Computed values

According to DFT-PBEsol, Ba2LaNbO6 (C2/m) has a lattice constant a of 10.45 Å, a lattice constant b of 6.043 Å, a lattice constant c of 6.135 Å, a density of 6.313 g/cm³, a mean distance to the nearest neighbour of 2.170 Å and a β of the conventional cell of 125.1 °.
According to SevenNet-l3i5 (machine-learned potential), rock-salt vanadium(IV) carbide has a volume of 9.0 Å³ per atom. As measured, VC (Fm-3m) has a volume of 9.14 Å³/atom (diffraction).
According to HSE06@PBE, the (11-20) surface of RbLiO (P63/mmc) (5.1 Å film) has a calculated smallest direct gap of 2.666 eV.
According to DFT-PBE, HfNb3N4 (Imm2) has a density of states within about 0.4 eV of the Fermi level of 0.308 states/eV per atom.
At the DFT-PBEsol level, gallium(III) antimonide-I shows a lattice constant a of 6.113 Å, a density of 5.568 g/cm³, a mean distance to the nearest neighbour of 2.647 Å and a mean distance from Sb to its 4 nearest neighbours of 2.647 Å. When GaSb (F-43m) is measured, a = 6.096 Å (zincblende, 300 K) and the density is 5.619 g/cm³ (single crystal, 293 K).
At the PBE+rVV10L level, fcc iridium (Fm3̄m) shows a density of states within about 0.2 eV of the Fermi level of 0.893 states/eV per atom and a mean Fermi velocity of 8.053 10⁵ m/s.
According to DFT-r2SCAN, the PdPb₂ (101) surface (I4/mcm) (thickness t = 4.5 Å) has a work function of 4.11 eV.
At the DFT-PBEsol level, a mercury atom occupying an aluminum lattice site (site 1 of 2) in ScInAl₂S₆ (R3) (1-in-8 replacement) shows a net spin moment of the cell of 0.986 μB and a largest spin moment on one atom of 0.090 μB.